Computed values

formula & symmetry & case & experimental value & theory & remark & result \\
\hline
CsRbNa2TiO4 & Ima2 & - & - & r2SCAN+rVV10 & - & bulk modulus K 38 GPa \\
ThSi & Cmcm & (041) surface & - & r2SCAN+rVV10 & - & work function φ 3.70 eV \\
LiSiSe$_{2}$ & P-1, #2 & - & - & r2SCANh & - & theoretical smallest direct gap 2.76 eV; theoretical band gap including spin-orbit coupling 2.64 eV; mass density 3.52 g/cc; decomposition energy ΔE$_{d}$ (compound minus competing phases) 7 meV atom⁻¹ \\
(0001) Ca$_{5}$Ta$_{4}$O$_{15}$ surface & P-3m1, #164 & - & - & DFT (r2SCAN) & perhaps lowered by a distortion & surface energy γ 1.47 J/m^2 \\
rhombohedral LaAlO3 & R-3c & (11-20) surface & - & HSE06, as a correction to r2SCAN & about 1.3 eV less on a face of like energy & electron affinity (EA) from the HSE06 hybrid functional 2.03 eV; IP (HSE06) 7.51 eV \\
palladium disulfide (PdS$_{2}$) & P-1, #2 & - & PdS2 (phase not stated): density = 4.92 g/cm³ (phase prepared at 63 kbar, 1450 C, pycnometry) & r2SCAN+rVV10 & - & mass density 4.81 g/cc; decomposition energy ΔE$_{d}$ (compound minus competing phases) 16 meV atom⁻¹; energy of cohesion 3.86 eV atom⁻¹ \\
HgNbO$_{3}$ & Pm-3m, #221 & - & - & DFT (r2SCAN) & - & E$_{form}$ -1.88 eV atom⁻¹ \\
Ba$_{2}$La$_{3}$Al$_{2}$O$_{9}$ & I4/mmm, #139 & - & - & DFT (r2SCAN) & - & net magnetic moment μ 0.00 Bohr magnetons per atom \\
Zn$_{11}$InTe$_{8}$Se$_{4}$ & P1, #1 & no spin & - & r2SCAN+rVV10 & - & cell volume per atom 26.8 Å³/atom \\
ferric arsenate (FeAsO$_{4}$) & P3$_{1}$21, #152 & - & FeAsO4 (P21/c): ordered moment = 4.01 μB (for Fe, 4.2 K, time-of-flight neutron powder diffraction) & hybrid DFT (HSE06) & - & maximum magnetic moment on an individual atom 3.87 μ_B; saturation magnetization 0.00 T; energy advantage of parallel spin alignment over the best alternative arrangement -14 meV per magnetic atom \\
Rb$_{2}$BaO$_{2}$ & P-3m1, #164 & - & - & hybrid DFT (HSE06) & - & theoretical smallest direct gap 2.83 eV \\
TiTaMo2 & Fm-3m & - & - & DFT (r2SCAN) & - & cell volume per atom 16.2 Å³/atom \\
δ′-dititanium nitride & I4$_{1}$/amd, #141 & H$_\text{i}$ defect & - & DFT (r2SCAN) & - & binding energy (BE) of one additional H atom 0.57 eV; effective volume of one added hydrogen atom 0.0 Å3; difference in total cell magnetic moment (with minus without one interstitial H atom) 0.00 μ_B \\
Y$_{4}$Hg$_{3}$F$_{18}$ & I-43m, #217 & - & - & hybrid DFT (HSE06) & - & theoretical smallest direct gap 5.01 eV \\
(100) Fe$_{13}$Ga$_{3}$ surface & Amm2, #38 & - & - & RPBE & - & RPBE E$_{ads}$(NH$_{3}$, molecular) -0.25 eV \\
Sr$_{2}$HfTaO$_{6}$ & P2$_{1}$/c, #14 & - & - & DFT (r2SCAN) & - & bulk modulus K 174 GPa \\